First-principles data

- Cd3SSeTe (space group P3m1), +1.5% isotropic strain within the (0001) plane: PET-OMat-S (machine-learned potential) (remark: without LO-TO splitting) highest zone-center phonon 250 cm-1
- half-Heusler YPdBi: PBE (remark: without LO-TO splitting) highest zone-center phonon 152 cm-1
- Pb2ZrSnO6 (space group P4mm): SevenNet-l3i5 (machine-learned potential) (remark: without LO-TO splitting) highest zone-center phonon 670 cm-1
- HfSiN2 (space group P4/mmm): PBE (remark: without LO-TO splitting) highest zone-center phonon 506 cm-1
- TlBiSe2 (space group R-3m), -1% isotropic strain within the (0001) plane: PBEsol (remark: without LO-TO splitting) highest zone-center phonon 146 cm-1
- In4PAs3 (space group R3m): PBE (remark: without LO-TO splitting) highest zone-center phonon 295 cm-1
- TlPbI3 (space group Pm-3m): revPBE (remark: without LO-TO splitting) highest zone-center phonon 50 cm-1
- WRu (space group P4/mmm): RPBE (remark: without LO-TO splitting) highest zone-center phonon 203 cm-1
- HfN (space group Fm-3m), on the lattice of TiN: SevenNet-0 (machine-learned potential) (remark: without LO-TO splitting) highest zone-center phonon 587 cm-1
- Ca3ZrTi2O9 (space group P4/mmm): PBEsol (remark: without LO-TO splitting) highest zone-center phonon 835 cm-1
- BaCdF4 (space group R-3m): PET-MAD-S 1.6 (machine-learned potential) (remark: without LO-TO splitting) highest zone-center phonon 342 cm-1
- Ge7Si (space group Amm2): GFN1-xTB (tight binding) (remark: without LO-TO splitting) highest zone-center phonon 310 cm-1
- In2CTe (space group R3m), +2% isotropic strain within the (0001) plane: PBE (remark: without LO-TO splitting) highest zone-center phonon 478 cm-1
- Sr2TiPbO6 (space group P4/mmm): MACE-MPA-0 (machine-learned potential) (remark: without LO-TO splitting) highest zone-center phonon 721 cm-1
- MgCu2Zn3O6 (space group R3): SevenNet-l3i5 (machine-learned potential) (remark: without LO-TO splitting) highest zone-center phonon 491 cm-1
- Rb4PtPd (space group R-3m): PET-OMat-S (machine-learned potential) (remark: without LO-TO splitting) highest zone-center phonon 73 cm-1
- Pb2ZrTaO6 (space group P4/mmm): SevenNet-0 (machine-learned potential) (remark: without LO-TO splitting) highest zone-center phonon 603 cm-1
- AlNbO4 (space group Cmmm), uniaxial [001] strain of +2%: LDA (remark: without LO-TO splitting) highest zone-center phonon 836 cm-1
- InAlPSb (space group P-4m2): WC (remark: without LO-TO splitting) highest zone-center phonon 376 cm-1
- CaIn2Al2 (space group Imm2): SevenNet-l3i5 (machine-learned potential) (remark: without LO-TO splitting) highest zone-center phonon 291 cm-1
- In2PAs (space group P-4m2): PBEsol (remark: without LO-TO splitting) highest zone-center phonon 295 cm-1
- ReO3-type WO3, uniaxial [001] strain of -4.5%: PBEsol (remark: without LO-TO splitting) highest zone-center phonon 799 cm-1
- SiGe (space group Pmma): PET-OMAD-S (machine-learned potential) (remark: without LO-TO splitting) highest zone-center phonon 477 cm-1 [observed: Si0.5Ge0.5 (diamond-type random alloy, Fd-3m): highest zone-centre phonon = 490 cm⁻¹ (film, 300 K, Raman scattering)]
- Zr3GeO8 (space group Immm): rigid-ion Morse (force field) (remark: without LO-TO splitting) highest zone-center phonon 1000 cm-1
- HgZnS2 (space group P3m1): PBE+D3(BJ) (remark: without LO-TO splitting) highest zone-center phonon 325 cm-1
- SrPtSb (space group P-6m2): r²SCAN (remark: without LO-TO splitting) highest zone-center phonon 187 cm-1
- CaPbPBr (space group Pmm2): r²SCAN (remark: without LO-TO splitting) highest zone-center phonon 301 cm-1
- Ga4TeSeS2 (space group R3m): SevenNet-0+D3(BJ) (machine-learned potential) (remark: without LO-TO splitting) highest zone-center phonon 294 cm-1
- LiBaAs (space group P-6m2): PBEsol (remark: without LO-TO splitting) highest zone-center phonon 361 cm-1
- HfSnO4 (space group P-4m2): PBE (remark: without LO-TO splitting) highest zone-center phonon 666 cm-1
- RbO3Cl (space group R3m), lattice parameters set to RbO3Br values: PBE (remark: without LO-TO splitting) highest zone-center phonon 874 cm-1
- NbCo2Pt (space group P4/mmm): SevenNet-0 (machine-learned potential) (remark: without LO-TO splitting) highest zone-center phonon 210 cm-1